## Ti4C3N [R-3m], -1.2% biaxial strain in the (0001) plane
PBEsol results
V/N: 10 Å^3/atom

## Hg3Cd4SeTe6 [#8]
LAK results
remark: doubtful: it includes the strain energy of another functional's geometry
formation energy from the elements: -0.3 eV atom⁻¹

## palladium nickel germanide PdNiGe [#129]
r2SCAN results
N(E) within ~0.2 eV of E_F: 0.155 states/eV per atom

## MnFeCo [I4mm], -2% uniaxial strain along [100]
PBEsol results
remark: doubtful
near-E_F spin polarization: 43.88 %

## Ti3Pt3Ge2Si [#156]
PBE results
lattice parameter a: 4.212 Å
lattice constant c: 10.33 Å
crystallographic density D_x: 9.440 g/cm3
nearest-neighbor distance averaged over all atoms: 2.561 Å
shortest bond length from Pt to its first coordination sphere: 2.526 Å
maximum first-shell Pt–neighbour separation r_max: 2.623 Å

## RuIr2NbO8 [Cmm2], -0.5% biaxial strain in the (001) plane
PBEsol results
maximum first-shell Ir–neighbour separation r_max: 2.065 Å
ε_⊥ (normal to the (001) plane): 0.514 %

## ordered NiSi0.25Ge0.75 [#6]
MS2 results
N(E) within ~0.2 eV of E_F: 0.281 states/eV per atom

## potassium gold manganese fluoride K2AuMnF6 [#225], on the lattice of K2AgMnF6
PBEsol results
net magnetic moment μ: 0.4 μ_B/atom

## Sn2SSe [R-3m], -1.5% biaxial strain in the (11-20) plane, other dimensions held
PET-OMat-S (machine-learned potential) results
energy relative to the unstrained structure: 4.403 meV/atom
average in-plane normal stress (+ tensile, − compressive): -1.872 GPa

## yttrium gallium aluminum nitride YGaAl2N4 [#47], on the lattice of YScAl2N4
PBE results
calculated direct band gap: 1.478 eV

## tantalum niobium oxide TaNbO5 [#11], -4.5% biaxial strain in the (001) plane, other dimensions held
PBE0@PBE results
calculated band gap: 4.4 eV

## rock-salt InN [#225], -0.8% uniaxial strain along [001]
MACE-MPA-0 (machine-learned potential) results
remark: without LO-TO splitting
highest-frequency Γ mode without LO–TO splitting: 247 1/cm
experiment: InN (F-43m): highest zone-centre phonon = 457 cm⁻¹ (film, Raman scattering)

## BiSb3Se2Te4 [#160], +1% biaxial strain in the (0001) plane
PBE+D3(BJ) results
ε_⊥ (normal to the (0001) plane): -1.129 %

## AgGa [R-3m]
PBEsol results
V/N: 17 Å^3/atom
experiment: AgGa (Pm-3m): volume = 15.94 Å³/atom (diffraction)

## zirconium selenide ZrSe2 [#141]
rVV10 results
formation energy from the elements: -1.2 eV atom⁻¹

## tungsten sulfide WS2 [#194], +4.5% shear strain between [11-20] and [0001]
PET-OMat-S+D3(BJ) (machine-learned potential) results
energy relative to the unstrained structure: 1.373 meV/atom
τ_shear: 0.496 GPa

## tetragonal rutile SnO2, +1.5% uniaxial strain along [100], other dimensions held
PBEsol results
uniaxial stress (tension positive): 3.394 GPa

## ordered InP0.6Sb0.4 [#8], +3.6% biaxial strain in the (001) plane
r2SCAN+rVV10 results
V/N: 30 Å^3/atom

## potassium magnesium arsenide KMgAs [#129]
HSE06 results
calculated band gap: 2.0 eV

## Co3NiSiGe [#6], +1.5% biaxial strain in the (010) plane
PBE results
N(E) within ~0.4 eV of E_F: 0.866 states/eV per atom
near-E_F spin polarization: -29.19 %
largest single-site spin moment (m_max): 0.795 Bohr magnetons
energy relative to the unstrained structure: 4.389 meV/atom
average in-plane normal stress (+ tensile, − compressive): 4.065 GPa

## B2 TiRu, -2.4% uniaxial strain along [110]
r2SCAN results
min. optical phonon freq. at Γ (imag. as negative): 225.3 1/cm

## La2Ag4SnGa [R-3m]
PBE results
formation energy from the elements: -0.3 eV atom⁻¹

## WOSe [#187], -4.5% uniaxial strain along [0001], other dimensions held
LDA (VWN) results
calculated band gap: 0.0 eV

## Zn3Ge3P4F4 [#44], at 1.5 GPa
PET-OMAD-S (machine-learned potential) results
V/N: 17 Å^3/atom

## zinc-blende AlP [F-43m], -1.6% biaxial strain in the (111) plane
GLLB-SC results
hole effective mass (harmonic mean over directions): 0.397 m0

## intermetallic NbIr3 [#221], at 7.5 GPa
PBEsol results
lattice parameter a: 3.854 Å
crystallographic density D_x: 19.43 g/cm3
nearest-neighbor distance averaged over all atoms: 2.725 Å
Ir-site bond length averaged over the 12 nearest neighbours: 2.725 Å
experiment: NbIr3 (L12, Pm-3m) at ambient pressure: density = 18.8 g/cm³; NbIr3 (Pm-3m) at ambient pressure: a = 3.89 Å (diffraction)

## LaAgOS [#119]
PBE results
crystallographic density D_x: 5.947 g/cm3
nearest-neighbor distance averaged over all atoms: 2.574 Å
lattice parameter a: 5.468 Å
lattice constant c: 11.01 Å
average distance from the La site to the atoms in its nearest-neighbour shell: 2.684 Å
experiment: LaAgOS (P4/nmm): density = 6.3 g/cm³ (directly measured, not from X-ray cell, measured density)

## PdSb2 [C2/c]
PET-OMat-S (machine-learned potential) results
K_0: 41 GPa

## In2AlSb3 [P3m1]
PBE results
lattice parameter a: 4.595 Å
lattice constant c: 22.53 Å
crystallographic density D_x: 5.013 g/cm3
nearest-neighbor distance averaged over all atoms: 2.781 Å

## CuAu-ordered Ga0.5Al0.5As [#115]
PBE0 results
calculated direct band gap: 2.599 eV

## W2MoS4Se2, ultrathin sheet, +3% biaxial strain in its plane
r2SCAN results
calculated direct band gap: 1.556 eV

## ordered Sc0.25Ga0.5Al0.25N [#6], -1% uniaxial strain along [010]
revPBE results
m_e*: 0.27 m0